Computed values

1. Ag2PS3 (Imm2): optB88-vdW density of states within about 0.2 eV of the Fermi level 0.181 states/eV per atom
2. antifluorite potassium sulphide, +3% uniaxial strain along [111]: PBEsol volume 33 Å³/atom; vs measured: unstrained K2S (Fm-3m): volume = 33.65 Å³/atom (diffraction)
3. YK2O6Br (Fm-3m): r2SCAN+D3(BJ)-ATM (remark: without LO-TO splitting) highest zone-center phonon frequency 747 cm-1
4. Cs5F4Br (C2/m): PET-MAD-S 1.6 (machine-learned potential) (remark: without LO-TO splitting) highest zone-center phonon frequency 204 cm-1
5. Al2W3MoTi6 (I4mm): EAM (force field) (remark: doubtful: it relaxed to a cell whose proportions differ from the given one's by over 8%) shear modulus (Hill average) 57.68 GPa, Young's modulus (Hill average) 152.9 GPa, highest zone-centre vibration of the computed cell 287.1 cm⁻¹, energy of mixing from Ti3Mo2Al and Ti3W2Al in the P4/mmm structure -0.255 meV/atom, Poisson's ratio (Hill average) 0.326, longitudinal speed of sound in a polycrystal 5.264 km/s
6. BeMgPH (P3m1): LDA (remark: doubtful: it includes the strain energy of another functional's geometry) formation energy -0.4 eV/atom
7. NbIrSn (F-43m): LDA lowest optical phonon at the zone centre (negative if imaginary) 193.5 cm⁻¹
8. Bi2In2Se5 (P-3m1), -4.5% biaxial strain in the (0001) plane: r2SCAN+D3(BJ) volume 26 Å³/atom
9. Cu2LuLaO2Se2 (P4mm), -2.4% uniaxial strain along [100]: r2SCAN lowest optical phonon at the zone centre (negative if imaginary) 48.92 cm⁻¹, mean electronic relative permittivity 7.311, long-wavelength refractive index (mean over directions) 2.704
10. Mo2TiSe6 (P3m1), -0.5% biaxial strain in the (0001) plane: HSE06+D3(BJ) calculated band gap 0.0 eV
11. Pt5S3Se5Te2 (P3m1), at 8 GPa: r2SCAN+rVV10 volume 19 Å³/atom
12. AuVO3 (R-3): BLYP volume 13 Å³/atom
13. TiGe3O8 (C2/m): r2SCANh calculated band gap 3.2 eV
14. Ta6O (C2/m), +2.4% biaxial strain in the (001) plane, other dimensions held: PBEsol (remark: without LO-TO splitting) highest zone-center phonon frequency 607 cm-1
15. MoBa3O6 (C2/m), +1.5% biaxial strain in the (001) plane: r2SCAN lowest optical phonon at the zone centre (negative if imaginary) 52.71 cm⁻¹, mean electronic relative permittivity 4.453, long-wavelength refractive index (mean over directions) 2.110
16. Ba2GeSiN4 (I-4): MACE-MPA-0+D3(BJ) (machine-learned potential) formation energy -0.9 eV/atom